First-principles data

According to PBEsol+U+V (U and V by linear response), α-Sr2VO4 (element: V) has a largest moment of an atom by PBEsol+U+V of 0.79 μB.
According to perturbation theory (r2SCAN), Cd2Si2AsP3 in C2 has an electronic permittivity, as AMSET was given it of 10.0.
According to r²SCAN, Dy4Ir7Ge6 in Im-3m has a volume of 17 Å³ per atom.
According to r2SCAN+U, InCrF6 in R-3 (remark: the magnetic order is undecided) has a magnetic moment of 0.4 μB per atom.
According to r²SCAN, the (001) facet of Ti4V3Mn5 in Amm2 has a surface energy of 2.3 J/m².
According to r2SCAN+rVV10, RePd3 in P-6m2 has a width of the hyperbolic range of photon energy of 0.00 eV, a chroma C* of 4, a lightness L* of 85, a redness a* of 2, a yellowness b* of 3 and a least plasma energy over polarisations of 5.01 eV.
At the r²SCAN level, BeCN2 in I-4m2 shows a magnetic moment of 0.0 μB per atom.
At the GGA-PBEsol level, HfSi2O6 in C2/c shows a formation energy of -3.1 eV per atom.
According to Boltzmann equation in r2SCAN, with Mg's mass set to 55.9, geikielite (MgTiO3) in R-3 (temperature: 300, mass of: Mg, mass: 55.9) has a mean lattice thermal conductivity at 300 K by the Boltzmann equation in r2SCAN, with one element's mass changed of 10.86 W/(m K), a lattice thermal conductivity in its best direction at 300 K by the Boltzmann equation in r2SCAN, with one element's mass changed of 10.89 W/(m K), a lattice thermal conductivity in its worst direction at 300 K by the Boltzmann equation in r2SCAN, with one element's mass changed of 10.80 W/(m K), a ratio of the best direction's lattice thermal conductivity to the worst's at 300 K by the Boltzmann equation in r2SCAN, with one element's mass changed of 1.01, a mean lattice thermal conductivity with one isotope of each element at 300 K by the Boltzmann equation in r2SCAN, with one element's mass changed of 11.03 W/(m K) and a mean width of the phonons, as a share of their frequency, at 300 K by the Boltzmann equation in r2SCAN, with one element's mass changed of 2.07 %.
At the r²SCAN level, Ruddlesden–Popper Ba3Sn2O7 shows a lattice thermal conductivity along a at 300 K by the Boltzmann equation in r2SCAN of 6.25 W/(m K), a lattice thermal conductivity along b at 300 K by the Boltzmann equation in r2SCAN of 6.25 W/(m K), a lattice thermal conductivity along c at 300 K by the Boltzmann equation in r2SCAN of 3.34 W/(m K), a free path beyond which half of the heat is carried at 300 K by the Boltzmann equation in r2SCAN of 34.7 nm, a mean lattice thermal conductivity with one isotope of each element at 300 K by the Boltzmann equation in r2SCAN of 5.30 W/(m K) and a share of the heat-carrying phonons' scattering that is by four-phonon collisions at 300 K by the Boltzmann equation in r2SCAN of 9.3 %.
According to r2SCANh, BaZn2O3 in Immm has a calculated least direct gap of 3.53 eV, a density of 6.63 g/cm³ and an energy above competing phases of 23 meV/atom.
At the r2SCAN, calibrated level, FeB2 (iron diboride) in Pnma (element: Fe) shows an isomer shift of ⁵⁷Fe of 0.01 mm/s.
Measurements on BaFeO3 (R3m) find a volume of 13.08 Å³/atom (293 K, diffraction). At the r²SCAN level, hexagonal BaFeO3 shows a volume of 12 Å³ per atom.
According to r²SCAN, NaCu3S3 in P-31m has a magnetic moment of 0.0 μB per atom.
According to r²SCAN, LiSrCu in C2/m has a spin polarisation of the current, negative for the minority spin of 0.00 %, a lowest plasma frequency of any direction of 3.32 eV, a highest plasma frequency of any direction of 4.30 eV, a resistivity times mean free path of 18.2 10⁻¹⁶ Ω m², a resistivity times mean free path, along the best axis of 15.4 10⁻¹⁶ Ω m² and a resistivity times mean free path, along the worst axis of 24.8 10⁻¹⁶ Ω m².
According to r2SCAN+rVV10, DySiO in R-3m (remark: 4f moments left out) has a magnetic moment of 0.0 μB per atom.
According to r2SCAN+rVV10, for the best-conducting or the mean polarisation, RbRhBi3 in I4mm (remark: above a zero of ε1 at 1.34 eV that is too damped to count) has an energy of the lowest plasmon for the best-conducting or the mean polarisation of 11.50 eV.
At the B3LYP level, Zr2SnO6 in P-31m shows a formation energy of -2.9 eV per atom.
According to r²SCAN, TaNbCo in Fmmm has a magnetic moment of 0.0 μB per atom.
At the r²SCAN level, Ho3Pd2Ga9 in Immm (remark: 4f levels left out) shows a calculated band gap of 0.0 eV.
At the r²SCAN level, Ag2ZnGeTe4 in I-4 (temperature: 600, carriers: electrons, doping: 19) shows a share of polar phonons in the pure crystal's scattering of electrons at 600 K of 85 %, a rate at which polar phonons scatter electrons in the pure crystal at 600 K of 28.7 per ps, an electrons' deformation potential of 4.9 eV, an electronic permittivity, as AMSET was given it of 11.8 and a static permittivity, as AMSET was given it of 13.9.
Experimentally, Na2O (Fm-3m) has a static permittivity of 15 (at 450 MHz). At the r2SCAN0 level, antifluorite sodium monoxide shows a static dielectric constant of 6.
When SnSb2Te4 (R-3m) is measured, the formation enthalpy is -143.6 kJ/mol (powder, 298 K, EMF of concentration cells). According to rev-vdW-DF2, SnSb2Te4 in R-3m has a formation energy of -0.2 eV per atom.
According to G0W0 from r2SCAN, CaTi2O4 in Cmcm has a narrowing of the bands at the Fermi level by G0W0 from r2SCAN of 6 %, an occupied bandwidth by G0W0 from r2SCAN of 1.90 eV and a quasiparticle weight Z at the Fermi level by G0W0 from r2SCAN of 0.528.